Computed values

Formula	Symmetry	System	Method	Result	observed
antiperovskite Ca3SnO	-	+0.75% uniaxial strain along [111]	hybrid DFT (HSE06)	lattice parameter along the a axis 4.841 angstrom; density 3.732 g/cm³; mean nearest-neighbor separation 2.619 angstrom; shortest Sn nearest-neighbour distance 3.413 angstrom; maximum first-shell Sn–neighbour separation r_max 3.433 angstrom; mean strain normal to the load axis -0.109 %	unstrained Ca3SnO (cubic antiperovskite, Pm-3m): a = 4.83 Å
Mg2CdSe3	C2/m	-	DFT (r2SCAN)	lattice parameter along the a axis 20.39 angstrom; lattice constant b 3.922 angstrom; unit-cell parameter c 6.801 angstrom; density 5.154 g/cm³; mean nearest-neighbor separation 2.761 angstrom; β (conventional cell) 109.5 degrees	-